[PET-OMat-S (machine-learned potential)] hexagonal NiCoIn (space group P6₃/mmc) (remark: without LO-TO splitting): highest optical phonon frequency at Γ = 250 cm^-1
[GGA-PBE] CuAu-type InGaAs₂, uniaxial strain ∥ [110]: +3% (remark: without LO-TO splitting): highest optical phonon frequency at Γ = 230 cm^-1
[r2SCAN meta-GGA] hexagonal InAlO₃ (space group P6₃/mmc), (101̄0) biaxial strain, ε = -1% (remark: without LO-TO splitting): highest optical phonon frequency at Γ = 807 cm^-1
[PBE+D3] CaC2-type BaO₂ (remark: without LO-TO splitting): highest optical phonon frequency at Γ = 872 cm^-1; vs observed: highest zone-centre phonon 843 cm⁻¹ (powder, Raman)
[GGA-PBEsol] monoclinic Cu₂InAlO₄ (space group C2/m), (001) biaxial strain, ε = +1% (remark: without LO-TO splitting): highest optical phonon frequency at Γ = 688 cm^-1
[GGA-PBE] orthorhombic TiRe (space group Cmmm) (remark: without LO-TO splitting): highest optical phonon frequency at Γ = 265 cm^-1
[GGA-PBE] tetragonal ZrWO₅ (space group I4mm) (remark: without LO-TO splitting): highest optical phonon frequency at Γ = 991 cm^-1
[DFT-LDA] anti-CdI2-type Ta₂C, (0001) biaxial strain, ε = -0.5% (remark: without LO-TO splitting): highest optical phonon frequency at Γ = 688 cm^-1
[PET-OMat-S (machine-learned potential)] SnS, sheet (remark: without LO-TO splitting): highest optical phonon frequency at Γ = 294 cm^-1
[EAM (force field)] monoclinic CuAl₃ (space group C2/m), uniaxial strain ∥ [100]: +2.4% (remark: without LO-TO splitting): highest optical phonon frequency at Γ = 446 cm^-1
[GGA-PBE] Zr4Co4BiSb3 (space group P-43m) (remark: without LO-TO splitting): highest optical phonon frequency at Γ = 250 cm^-1
[GGA-PBE] tetragonal HfZrO₄ (space group P4̄m2), (001) biaxial strain, ε = +1.2% (remark: without LO-TO splitting): highest optical phonon frequency at Γ = 618 cm^-1
[PET-OMat-S (machine-learned potential)] tetragonal AlBP₂ (space group P4̄m2) (remark: without LO-TO splitting): highest optical phonon frequency at Γ = 670 cm^-1
[GGA-PBEsol] trigonal Ta₂B (space group P3̄m1) (remark: without LO-TO splitting): highest optical phonon frequency at Γ = 653 cm^-1
[PET-OMat-S (machine-learned potential)] orthorhombic InCuNiSn (space group Pmm2) (remark: without LO-TO splitting): highest optical phonon frequency at Γ = 219 cm^-1
[DFT-LDA] cubic perovskite KSnI3 (space group Pm-3m), at 4 GPa (remark: doubtful: the k-mesh, or the interpolation on it, may be too coarse; without LO-TO splitting): highest optical phonon frequency at Γ = 126 cm^-1